{"compound": "Ta2WCo9", "space_group": "R3m, #160", "method": "PET-OMat-S (machine-learned potential)", "enthalpy of formation [eV atom⁻¹]": -0.2}
{"compound": "Cs2Zn3ZrF12", "space_group": "R-3m, #166", "method": "PET-OMat-S (machine-learned potential)", "Hill shear modulus [GPa]": 18.77, "isotropic Young's modulus in the Voigt–Reuss–Hill (VRH) scheme [GPa]": 48.42, "C11 [GPa]": 71.27, "C12 [GPa]": 32.07, "C13 [GPa]": 21.91, "C33 [GPa]": 56.42}
{"compound": "MgCd3O4", "space_group": "P3m1, #156", "method": "PBE", "remark": "doubtful: it includes the strain energy of another functional's geometry", "enthalpy of formation [eV atom⁻¹]": -1.3}
{"compound": "Sc2Ni2SnTe", "space_group": "R3m, #160", "method": "PET-OMat-S (machine-learned potential)", "C44 [GPa]": 61.52}
{"compound": "B1 yttrium antimonide", "method": "PBE", "average volume per atom [Å3/atom]": 30, "lab value": "volume = 29.28 Å³/atom (diffraction)"}
{"compound": "Mg5S4Se", "space_group": "I-4m2, #119", "method": "PBEsol", "average volume per atom [Å3/atom]": 23}
{"compound": "Sc5Al2N7", "space_group": "C2/m, #12", "method": "PBEsol", "mean distance d_avg of the 6 nearest atoms from the Al site [Å]": 2.127}
{"compound": "stannite CuZn2GaSe4", "space_group": "I-42m, #121", "method": "LDA", "average volume per atom [Å3/atom]": 21}